Computed values

formula, space group, case, method, remark, result, lab value
Dy6ZnTiO12, "Cm, no. 8", "gap: HSE06, wavelength: 589, thickness: 500", r2SCAN, 4f levels left out, calculated Kane parameter Ep for the transition across the lowest direct bandgap 0.00 eV, -
RbCuO2, "Pmmm, no. 47", -, r2SCAN+U, -, G 30 GPa; Young modulus 76 GPa, -
Y2Si7O2, "R-3m, no. 166", -, PBEsol, -, ΔEf -1.2 eV atom⁻¹, -
GaVO4, P-1, -, r2SCAN+U, -, optical permittivity ε_opt 3.89; lowest optical phonon frequency 76 cm^-1; highest optical phonon frequency for q → 0 including the nonanalytic term 1062 cm^-1; maximum refractive index n over all polarization directions 1.99; maximum principal value of the vanadium Born effective charge tensor 4.19 e, -
YGa2, "P6/mmm, no. 191", (11-22) facet, r2SCAN, -, specific surface energy 1.2 J m⁻², -
Ba7Cd2Zn4Hf4O21, "I-4m2, no. 119", -, a fit to the RPA's screening (on r2SCAN's bands), -, range-separation parameter μ 1.37 Å⁻¹, -
CaIr4Sn2Sb9As, P1, -, r2SCAN+rVV10, -, average volume per atom 23 Å³/atom, -
andalusite (Al2SiO5), -, -, "r2SCAN, at 300 K with vibrations", -, r2SCAN volume at 300 K including vibrational effects 10.81 Å³/atom, "volume = 10.70 Å³/atom (298 K, diffraction)"
Ca2Pt3O8, R-3m, -, HSE06, -, calculated minimum vertical gap between the valence and conduction bands 3.07 eV, -
Ta9Co8CuGa2Ge7, "I-4m2, no. 119", "(107) facet, no spin", r2SCAN, may be polar, specific surface energy 2.6 J m⁻², -
Zr2TiO6, "P21/c, no. 14", -, r2SCAN, -, mean refractive index change per unit pressure 2.15 10⁻³ per GPa; largest stress-optical coefficient 9.37 per TPa; maximum acousto-optical figure of merit n⁶p²/(ρv³) for longitudinal sound waves 2.43 10⁻¹⁵ s³/kg; max. Brillouin FOM (n⁷p²/ρv) 272.5 10⁻⁹ m² s/kg, -
KScVO4F, "Pna21, no. 33", -, r2SCAN, -, calculated density 2.74 g/cm^3; E_compound − E_competing phases -14 meV atom⁻¹; atomisation energy per atom 5.86 eV atom⁻¹, -
HfRuIr2Ga2, "P-3m1, no. 164", -, r2SCAN+rVV10, -, ΔEf -0.7 eV atom⁻¹, -
CaCdO2, "Fd-3m, no. 227", -, HSE06, -, calculated VBM–CBM gap 3.4 eV, "Cd0.5Ca0.5O (alloy, Fm-3m): optical gap = 2.83 eV"
NaTl2BiF6, "C2/c, no. 15", -, r2SCAN, -, G 14 GPa; Young modulus 37 GPa, -
SiO2, "Fdd2, no. 43", -, r2SCAN, -, average volume per atom 13 Å³/atom, "SiO2 (P3221): volume = 12.58 Å³/atom (298 K, diffraction)"